DFT results

3C-silicon carbide by PET-OMAD-S (machine-learned potential) => volume 10 Å³ per atom; vs experiment: volume 10.35 Å³/atom (diffraction)
LuScMn2Ru2Si4 in No. 21 by optPBE-vdW => magnetic moment 0.5 μB per atom
TiNi5 in No. 65 by DFT-HSE06 => density of states within about 0.4 eV of the Fermi level 0.582 states/eV per atom
CaMgLa2Ga8 in No. 115, 1/1 superlattice by DFT-PBEsol => formation energy -0.4 eV per atom
CuNiAlB2 in No. 65, 2/2 superlattice by DFT-r2SCAN => density of states within about 0.4 eV of the Fermi level 0.322 states/eV per atom
GeSSe in No. 12 by rev-vdW-DF2 => theoretical band gap 1.0 eV
MgCu2-type lanthanum dialuminide by DFT (LDA) => formation energy -0.5 eV per atom; vs experiment: formation enthalpy -150.62 kJ/mol (298 K)
ZrGa2-type TiAl2 by MACE-MPA-0 (machine-learned potential) => formation energy -0.4 eV per atom
TiSnS4 in No. 82, 1/1 superlattice by DFT-r2SCAN => theoretical band gap 1.3 eV
YHf2C3 in No. 164 by PET-OMat-S (machine-learned potential) => shear modulus (Hill average) 122.4 GPa, Young's modulus (Hill average) 301.8 GPa, elastic constant C11 341.0 GPa, elastic constant C12 106.9 GPa, elastic constant C13 111.5 GPa, elastic constant C33 354.2 GPa
CaCoAuSiGe in No. 44, 1/1 superlattice by DFT-PBEsol => bulk modulus 104 GPa
Co2Cu3Pd3 in Pmmm, 1 + 1 superlattice by PBEsol+DMFT => largest lasting moment of a d shell in the paramagnet 1.886 μB, largest instantaneous moment of a d shell 1.979 μB